DFT results

SevenNet-l3i5 (machine-learned potential) gives the Heusler VMn₂Al (110) surface (#225) (film thickness 6.1 Å) a γ_surf of 2.2 J/m^2.

GGA-PBE predicts that the AuCu₅ (001) surface (#10) (film thickness 12.8 Å) has a work function φ of 4.8 eV.

In the lab, bulk SrO (NaCl structure, Fm-3m) shows a smallest direct gap of 5.79 eV (2 K, at X). HSE06@PBE gives the B1 SrO (001) surface (film thickness 7.7 Å) a theoretical smallest valence-to-conduction band gap at the same k-point of 3.766 eV.

revTPSS gives Sn2S3Se (Pmc21) a theoretical bandgap energy of 0.8 eV.

PBE+D3(BJ) gives a freestanding sheet of HfSSe (#186) (N = 3 layers) (remark: doubtful) an E_vac − E_CBM of 5.7 eV.

In the lab, undoped ZnS (4H, P63mc) shows a band gap of 3.85 eV. r²SCAN gives In on the Zn site (InZn) (site 2 of 2) in 4H-ZnS (25% In-doped) (remark: doubtful: the moment doesn't fit the electron count, so bands are partly filled on this k-mesh) a theoretical max. energy gap near E_F of 0.517 eV and a theoretical occupied-unoccupied gap of 0.000 eV.

HSE06@PBE gives the (010) surface of Ge2STe (Cm) (6.0 Å film) an ionisation energy of 5.3 eV.

r²SCAN predicts that a neutral Ca monovacancy (VCa) (next to 2 C, 6 Ca and 12 Si) in Ca₂Si₃C (#155) (24-atom cell, chemical potentials of the pure elements) (remark: doubtful: it includes the strain energy of another functional's geometry) has a formation energy E_f of 2.4 eV.

GGA-PBEsol predicts that the (110) surface of zinc-blende AlAs (F-43m) (10.0 Å film) has a γ_surf of 0.8 J/m^2.

LDA gives the C54 TiGe₂ (010) surface (film thickness 8.5 Å) a work function φ of 4.7 eV.

GGA-PBE predicts that the (010) surface of GeSi3C (Cm) (5.3 Å film) has a DOS within ~0.2 eV of E_F of 0.250 states/eV per atom.

LDA predicts that rutile VO2 (P42/mnm) has a DOS within ~0.2 eV of E_F of 0.528 states/eV per atom, a DOS spin polarization near E_F of 75.07 % and a max. atomic spin moment m_s of 1.080 μ_B.

PBE+D3(BJ) predicts that InGaSe₂ (#160) has a B_0 of 29 GPa.

GGA-PBEsol predicts that a neutral Sb monovacancy (VSb) (site 1 of 2) in Ga₃SbAs₂ (#156) (48-site supercell) (remark: doubtful: the moment doesn't fit the electron count, so bands are partly filled on this k-mesh) has a cell spin magnetic moment of 0.555 μ_B and a max. atomic spin moment m_s of 0.046 μ_B.

SevenNet-l3i5 (machine-learned potential) gives a neutral O vacancy (5-fold site) in La2CuO4 (Cmce) (28-atom cell, from the pure elements) a formation energy E_f of 4.0 eV.

GGA-PBEsol gives neutral interstitial As (Asᵢ) in ScInAlAs₃ (#156) (24-site supercell) a maximum host-atom displacement Δr_max of 0.735 Å.

In the lab, bulk SiC (4H, P63mc) shows a band gap of 3.3 eV. HSE06@PBE gives the (10-10) surface of 4H-SiC (P63mc) (10.7 Å film, hydrogen-capped) a theoretical bandgap energy of 3.6 eV.

GGA-PBE predicts that a neutral P-on-Al antisite (PAl) (next to 3 As and 1 P) in Al₂PAs (#160) (28-atom cell, chemical potentials of the pure elements) (remark: doubtful: it includes the strain energy of another functional's geometry) has a formation energy E_f of 2.8 eV.

r²SCAN gives a sheet of Ga8Se5Te2S an average electron effective mass of 0.20 m_0.

GGA-PBEsol gives Hf₃VO₈ (#12) a D_calc of 8.437 g/cm³, a nearest-neighbor distance averaged over all atoms of 1.989 Å, a length of lattice vector a of 9.439 Å, a lattice parameter b of 6.268 Å, a cell length c of 4.753 Å and a cell angle beta (conventional cell) of 90.20 degrees.

HSEsol predicts that Mg₆SeSTe₄ (#8) has a theoretical bandgap energy of 1.1 eV.

rSCAN predicts that a neutral Ge interstitial in SnSi4C3Ge2 (Cm) (30-atom cell, from the pure elements) (remark: doubtful: it includes the strain energy of another functional's geometry) has a formation energy E_f of 1.7 eV.

LDA predicts that Sn₂PtS₃Se₃ (#8) has a direction-averaged hole mass m_h (harmonic mean) of 0.352 m_0.

GGA-PBEsol predicts that the B1 LaS (001) surface (film thickness 11.6 Å) has a DOS within ~0.2 eV of E_F of 0.559 states/eV per atom.

SevenNet-0 (machine-learned potential) gives IrPd₂NiGe₂ (#115) a ΔE_f of -0.4 eV atom⁻¹.

GGA-PBE predicts that Zn₂SnSiN₄ (#7) has a D_calc of 5.697 g/cm³, a nearest-neighbor distance averaged over all atoms of 1.873 Å, a length of lattice vector a of 5.311 Å, a lattice parameter b of 5.602 Å, a cell length c of 8.412 Å and a cell angle beta (conventional cell) of 129.0 degrees.

GGA-PBEsol predicts that the (110) surface of SnGe (F-43m) (10.8 Å film, hydrogen-capped) has a theoretical bandgap energy of 0.5 eV.

r²SCAN gives Ga on the Ir site (GaIr) in pyrite IrO₂ (on 1 of 8 sublattice sites) a DOS within ~0.4 eV of E_F of 0.573 states/eV per atom.

In experiments on CsPbBr3 (Pm-3m), the volume is 40.45 Å³/atom (diffraction). GGA-PBEsol gives cubic perovskite CsPbBr₃ a volume per atom of 40 Å³ per atom.

r²SCAN gives the Ge₂BiSbTe₅ (010) surface (#8) (film thickness 12.3 Å) an ionisation energy of 4.7 eV.

LDA predicts that the TaNbSb₂ (010) surface (#44) (film thickness 7.5 Å) (remark: doubtful: it includes the strain energy of another functional's geometry) has a γ_surf of 2.0 J/m^2.

GGA-PBE predicts that the BeTiB (112̄0) surface (#187) (film thickness 6.6 Å) has a γ_surf of 3.3 J/m^2.